half-Heusler TaIrGe: calculated and measured properties

Band gap
- calculated, DFT (PBE): 0.94 eV
- calculated, DFT (r2SCAN): 1.17 eV
- calculated, WC: 0.90 eV
- calculated, mBJ: 1.10 eV
- calculated, DFT (LDA): 0.94 eV
- calculated, SCAN+rVV10: 1.09 eV
- calculated, DD-PBE0: 1.22 eV
- calculated, AK13: 1.09 eV
- calculated, hybrid DFT (HSE06): 1.62 eV
- calculated, evGW0@r2SCAN: 1.31 eV
- calculated, vdW-DF-cx: 0.94 eV
- calculated, SG4: 0.94 eV
- calculated, BEEF-vdW: 0.96 eV
- calculated, rSCAN: 1.16 eV
- lab: 1.64 eV (cubic half-Heusler (LiAlSi-type), ceramic, 300 K, UV-vis diffuse reflectance)

Lattice constant a
- calculated, DFT (r2SCAN): 5.984 Å
- lab: 5.965 Å (powder X-ray diffraction)
- lab: 5.966 Å (cubic half-Heusler (LiAlSi-type), powder XRD)